{"formula": "C7H7ClO4", "sg": "P-1", "xc": "r2SCAN+D3(BJ)", "mean atomic volume [A^3/atom]": 10.0, "experiment": "volume = 10.36 Å³/atom (120 K, diffraction)"}